* Mg3O2(SeO3) (space group P2_1/c): r2SCAN+rVV10 theoretical electronic band gap 3.8 eV
* GaAlTeSe2 (space group Cc): r2SCAN+rVV10 enthalpy of formation -0.7 eV atom⁻¹
* Cr4Pd(1 2 1) surface (space group I4/m): r2SCAN+rVV10 vacuum work function 4.6 eV
* La14Cr14O39(1 0 1) surface (space group C2): r2SCAN+U (remark: may be polar) surface energy per unit area 1.5 J m-2
* Sc2WO5 (space group Pnnm): r2SCAN meta-GGA theoretical E_g (direct) 0.76 eV
* KFeO2 (space group I-42d): HSE06 hybrid DFT highest magnetic moment on any atom 3.72 Bohr magnetons, J_s 0.00 T, E(lowest non-FM order) − E(FM) -305 meV per magnetic atom [expt.: KFeO2 (Pbca): ordered moment = 3.91 μB (for Fe)]
* Y2CuHfO6 (space group C2/m): r2SCAN meta-GGA enthalpy of formation -3.2 eV atom⁻¹
* K2TaNb3O11 (space group P1): r2SCAN meta-GGA net spin moment 0.0 μ_B/atom